{"compound": "C9H9NO2", "space_group": "P-1", "system": "+2.4% biaxial strain in the (001) plane", "method": "DD-RSH-CAM", "calculated smallest valence-to-conduction band gap at the same k-point [eV]": 5.820}
{"compound": "rubidium germanium chloride", "space_group": "R-3", "method": "HSE06 hybrid DFT", "calculated smallest valence-to-conduction band gap at the same k-point [eV]": 5.212, "experimental value": "RbGeCl3 (P21/m): optical gap 3.9 eV (powder, UV-visible absorption edge)"}
{"compound": "MgHg2STe2", "space_group": "Cm", "system": "at 2 GPa", "method": "HSE06 hybrid DFT", "calculated smallest valence-to-conduction band gap at the same k-point [eV]": 0.939}
{"compound": "C2HgN2Se2", "space_group": "C2/m", "system": "at 2 GPa", "method": "DFT-LDA", "calculated smallest valence-to-conduction band gap at the same k-point [eV]": 1.766}